Simulation summary

1. 2H-tungsten(IV) telluride: DFT-LDA volume 24.4 Å³ per atom
2. Cu2Ag5In3 (space group Pm), +1.5% biaxial strain in the (001) plane: DFT (PBE) volume 19.5 Å³ per atom
3. hexagonal gallium mononitride, biaxially strained by -1.5% in the (11$\bar{2}$0) plane: DFT (PBEsol) volume 11.3 Å³ per atom [experimental value: unstrained GaN (P63mc): volume = 11.52 Å³/atom (diffraction)]
4. Ni2InSb (space group P21), at 3 GPa: MACE-MPA-0 (machine-learned potential) volume 16.2 Å³ per atom
5. P-aurous bromide, biaxially strained by +1.6% in the (001) plane: SevenNet-0+D3(BJ) (machine-learned potential) volume 27.6 Å³ per atom [experimental value: unstrained AuBr (P42/ncm): volume = 28.02 Å³/atom (diffraction)]
6. Hf$_{2}$Ti$_{2}$MoN$_{5}$ (space group No. 160): SevenNet-0 (machine-learned potential) volume 10.5 Å³ per atom
7. FeAu$_{7}$ (space group No. 139): PET-OMat-S (machine-learned potential) volume 17.4 Å³ per atom
8. HfNbC$_{2}$ (space group No. 123): AM05 volume 11.5 Å³ per atom
9. W$_{2}$IrPt (space group No. 25): optB88-vdW volume 15.4 Å³ per atom
10. TiNbAlC (space group No. 164), +2.4% [0001] uniaxial strain: PET-OMAD-S (machine-learned potential) volume 14.2 Å³ per atom
11. Fe$_{6}$Co$_{5}$Ni (space group No. 65), biaxially strained by +0.5% in the (001) plane: CHGNet 0.3.0 (machine-learned potential) (remark: doubtful: it relaxed to a cell whose proportions differ from the given one's by over 8%) volume 11.4 Å³ per atom
12. TaSnSe4 (space group P-3m1), -1.5% biaxial strain in the (0001) plane: PBE+D3(BJ) volume 22.8 Å³ per atom
13. boron arsenate (BAsO$_{4}$) (space group No. 4), P = 15 GPa: PET-OMAD-S (machine-learned potential) volume 9.8 Å³ per atom [experimental value: BAsO4 (P3121) at ambient pressure: volume = 10.25 Å³/atom (diffraction)]
14. GeSi$_{2}$O$_{6}$ (space group No. 21), +1.5% [010] uniaxial strain: DFT (PBE) volume 15.2 Å³ per atom
15. HgZn3Te4 (space group Amm2), -1% uniaxial strain along [010]: Stillinger-Weber (force field) volume 29.5 Å³ per atom
16. SnGeSi$_{2}$O$_{8}$ (space group No. 6), biaxially strained by -1% in the (010) plane: SevenNet-0 (machine-learned potential) volume 9.4 Å³ per atom
17. iridium monosilicide (IrSi) (space group No. 198): LAK volume 13.5 Å³ per atom [experimental value: IrSi (Pnma): volume = 13.99 Å³/atom (diffraction)]
18. YScN$_{2}$ (space group No. 123): DFT (PBE) volume 13.2 Å³ per atom
19. stannite-type CZGeSe: PET-OMat-S (machine-learned potential) volume 22.5 Å³ per atom [experimental value: volume = 21.73 Å³/atom (diffraction)]
20. MgZn$_{4}$O$_{5}$ (space group No. 186): MACE-MPA-0 (machine-learned potential) volume 12.4 Å³ per atom
21. zirconium silicon sulfide (ZrSiS) (space group No. 129), biaxially strained by +1.6% in the (110) plane: RPBE volume 17.9 Å³ per atom [experimental value: unstrained ZrSiS (P4/nmm): volume = 16.86 Å³/atom (diffraction)]
22. ZB indium monophosphide: PET-OMat-S+D3(BJ) (machine-learned potential) volume 25.6 Å³ per atom [experimental value: volume = 25.27 Å³/atom (diffraction)]
23. LiSrHfBiO6 (space group F-43m): DFT (PBEsol) volume 13.8 Å³ per atom
24. InAl$_{2}$As$_{3}$ (space group No. 21), -1.6% [010] uniaxial strain: DFT (PBEsol) volume 24.4 Å³ per atom
25. Zr$_{3}$HfTi$_{4}$Si$_{8}$ (space group No. 25): DFT (PBE) volume 16.5 Å³ per atom
26. Tb$_{3}$Bi$_{3}$V$_{2}$O$_{14}$ (space group No. 166): PBE+U volume 13.8 Å³ per atom
27. Pb$_{3}$CdSn$_{2}$S$_{6}$ (space group No. 65), biaxially strained by -0.75% in the (100) plane: DFT (PBEsol) volume 23.8 Å³ per atom
28. Ni2MnFe (space group P4/mmm): PET-OMat-S (machine-learned potential) volume 11.6 Å³ per atom
29. Ga4Al3As7 (space group R3m): PET-OMat-S (machine-learned potential) volume 23.7 Å³ per atom
30. NaNbSeS (space group P-6m2), -2.25% uniaxial strain along [0001]: MACE-MPA-0 (machine-learned potential) volume 19.3 Å³ per atom
31. TaGe (space group No. 216): rev-vdW-DF2 volume 25.0 Å³ per atom
32. antimony arsenide (SbAs) (space group No. 160): r2SCAN+rVV10 volume 25.9 Å³ per atom [experimental value: SbAs (R-3m): volume = 25.35 Å³/atom (diffraction)]